## rhombohedral PtPb3(0001) slab [R-3, #148]
RPBE results
adsorption energy of H by RPBE: 0.19 eV

## double perovskite barium zinc tungstate
HSE results
calculated least direct gap: 4.56 eV

## hexagonal strontium zinc oxysulfide [P6_3mc, #186]
PET-OMat, on slabs that it relaxed and DFT didn't results
mean surface energy of the equilibrium shape, from slabs that a learned potential alone relaxed: 0.59 J/m²
share of the equilibrium shape on its main form of face, from slabs that a learned potential alone relaxed: 58 %
flatness of the equilibrium shape, from slabs that a learned potential alone relaxed: 1
elongation of the equilibrium shape, from slabs that a learned potential alone relaxed: 2.46
sphericity of the equilibrium shape, from slabs that a learned potential alone relaxed: 0.85

## NaLiBa2V2O8 [P-3m1]
r²SCAN results
volume: 15.1 Å³ per atom

## ScNiGa5 [P4/mmm]
r²SCAN results
energy of formation: -0.47 eV per atom

## BP doped to 10^18.82 cm⁻³ with beryllium, grown at 1100 °C in 10^−1 bar of hydrogen with the anion chemical potential a fraction 0.3 of the way from the anion-poor to the anion-rich limit, and subsequently annealed at 700 °C
VASP (PBEsol with hybrid band edges) results
log10 of the holes per cm³: 18.55
log10 of the compensating charge per cm³: 13.83
log10 of the solubility per cm³: 19.11
supersaturation: -0.161 eV

## monoclinic Co2Al9(111) slab [P2_1/c, #14]
r²SCAN results
adsorption energy of Cl by r2SCAN: -1.92 eV
adsorption energy of OH by r2SCAN: -1.86 eV
adsorption energy of Cl less that of OH by r2SCAN: -0.05 eV

## orthorhombic Ca3AlN3 [Pnma, #62]
HSE results
calculated least direct gap: 3.20 eV

## TlCu4Ga3Cl16 [C222]
r²SCAN results
volume: 26.0 Å³ per atom

## silicon containing 10^19.9 Ga atoms/cm³ and 10^16 P atoms/cm³, heat-treated at 600 °C following growth in a 10^−4 bar hydrogen ambient at 1100 °C
VASP (PBEsol with hybrid band edges) results
log10 of the holes per cm³: 19.90
acceptor level: 0.0431 eV
supersaturation: 0.0107 eV

## rhombohedral sodium hexafluoroplumbate(IV) [R-3, #148]
r2SCAN+rVV10, averaged at 300 K results
mean hole mass: 14.19 mₑ

## BaReOsP2 [I-4m2], (001) surface, another cut
r²SCAN results
surface energy: 1.02 J/m²

## orthorhombic LiZn2AlTe4 [Pnma, #62], Sb_Te center
r2SCAN+rVV10 results
room-temperature width of the acceptor's emission band: 0.44 eV
defect's Huang-Rhys factor: 43.1

## ilmenite-type calcium metastannate
r2SCAN+rVV10 results
hole mass in the heaviest direction: 3.88 mₑ
holes' distance to the next band at their edge: 0.24 eV
electrons' least distance to the next band, among the states near their edge: 3.26 eV
holes' least distance to the next band, among the states near their edge: 0.00 eV

## rhombohedral Li2ZrTeO6 [R3, #146]
r²SCAN results
calculated band gap: 3.77 eV
measured: band gap = 4.08 eV

## monoclinic SrPtP [P2_1/c, #14]
r²SCAN results
density: 7.47 g/cm³
cohesive energy: 4.81 eV/atom
states at Fermi level: 0.058 per eV per atom

## cubic Cs2KRhF6 [Fm-3m, #225]
r2SCAN+rVV10 results
energy of formation: -2.71 eV per atom

## NbC on 2.5 nm HfO2 and 0.7 nm SiO2, oxygen plane with 3 N, contact plane with 4 Ga
VASP (PBE) results
threshold voltage: 0.556 V
log10 of the gate leakage: -8.68 A/cm²
effective work function: 4.77 eV

## rocksalt mercury(II) telluride
GGA-PBE results
energy of formation: -0.02 eV per atom
measured: HgTe (F-43m): formation enthalpy = -33.9 kJ/mol (298 K)

## BaAg4S3 [Cmcm]
r2SCAN+rVV10 results
energy of formation: -0.72 eV per atom

## Ru/Co3/Cu1 (ε = +0.5%)
Quantum ESPRESSO (ultrasoft) results
work function: 4.66 eV

## MgZnS2 [I-42d]
r²SCAN results
bulk modulus: 68 GPa

## neutral OV center in 3C-SiC with a back C atom under (−1, −1, +1)% strain
ΔSCF r2SCAN results
zero-phonon line: 1.183 eV

## Σ5(310) grain boundary in nickel with segregated bismuth
Our DFT code (PBE) results
boundary energy: -0.008 J/m²
segregation energy: -1.57 eV per solute
embrittling potency: 1.73 eV per solute
segregation energy of the least bound solute: -1.57 eV